First-principles data

| formula | symmetry | system | theory | remark | maximum zone-center phonon frequency (no LO-TO splitting) [1/cm] | measured |
|---|---|---|---|---|---|---|
| La2Rh | P-3m1 | - | DFT-HSE06 | without LO-TO splitting | 133 | - |
| Mg2Y3In | P-3m1 | - | PET-OMAD-S (machine-learned potential) | without LO-TO splitting | 221 | - |
| TiPtSi | F-43m | at 2 GPa | DFT-PBEsol | without LO-TO splitting | 302 | - |
| Sb6S3Se2Te4 | Cm | at 3 GPa | r2SCAN+D3(BJ) | without LO-TO splitting | 257 | - |
| LaPtSi | I41md | -0.5% biaxial strain in the (001) plane | DFT-PBEsol | without LO-TO splitting | 341 | - |
| monoclinic Ag2CO3 | - | - | DFT-PBEsol | without LO-TO splitting | 1496 | - |
| InCuSb2 | Cmmm | - | DFT-r2SCAN | without LO-TO splitting | 213 | - |
| CsCo2P2 | I4/mmm | +1.6% uniaxial strain along [001] | DFT-r2SCAN | without LO-TO splitting | 391 | - |
| GaSbSe4 | P-42c | on the lattice of GaPSe4 | HSE06+D3 | without LO-TO splitting | 318 | - |
| rutile SnO2 | P42/mnm | +3.6% shear strain between [001] and [110] | DFT-PBEsol | without LO-TO splitting | 734 | unstrained SnO2 (rutile (cassiterite), P42/mnm): highest zone-centre phonon = 773 cm⁻¹ (Raman) |
| hexagonal CoNiP | P-62m | - | SevenNet-0 (machine-learned potential) | without LO-TO splitting | 378 | - |
| MgZrRu4 | F-43m | +3% biaxial strain in the (001) plane | DFT-r2SCAN | without LO-TO splitting | 300 | - |
| V2In | I4/mmm | -3% biaxial strain in the (001) plane, other dimensions held | DFT-r2SCAN | without LO-TO splitting | 320 | - |
| AgNa2BiBr6 | R3 | - | DFT-PBEsol | without LO-TO splitting | 159 | - |
| Pd2Te2IBr3 | Pm | - | rVV10 | without LO-TO splitting | 201 | - |
| ZrMoS4 | Pm | - | r2SCAN+D3(BJ) | without LO-TO splitting | 391 | - |
| Ba2Zn2AsSbF2 | P4mm | - | vdW-DF-cx | without LO-TO splitting | 264 | - |
| LiCu3TiTe4 | P-43m | +4.5% biaxial strain in the (111) plane, other dimensions held | DFT-r2SCAN | without LO-TO splitting | 286 | - |
| Mg2CdSnS4 | R3m | - | PET-MAD-S 1.6 (machine-learned potential) | without LO-TO splitting | 350 | - |
| Rb4AuI2Cl | P2/m | - | MACE-MPA-0+D3(BJ) (machine-learned potential) | without LO-TO splitting | 108 | - |
| Ba2LiAuAs2 | P-6m2 | +2% biaxial strain in the (10-10) plane, other dimensions held | DFT-r2SCAN | without LO-TO splitting | 332 | - |
| TePBr | P3m1 | - | r2SCAN+D3(BJ) | without LO-TO splitting | 340 | - |
| Cd3Zn2S4Te | R3m | - | Stillinger-Weber (force field) | without LO-TO splitting | 442 | - |
| Ti5W | P-1 | - | SevenNet-l3i5 (machine-learned potential) | without LO-TO splitting | 191 | - |